CsMnBr3 (P6_3/mmc, #194) / B3LYP / unit-cell parameter a 7.993 angstrom / c-axis lattice parameter 6.707 angstrom; vs expt.: a = 7.618, c = 6.519 Å (powder X-ray diffraction)
Fe2TiO4 (Imma, #74) / revPBE+D3 (remark: D3 may have made this false) / unit-cell parameter a 5.810 angstrom / unit-cell edge length b 5.988 angstrom / c-axis lattice parameter 8.533 angstrom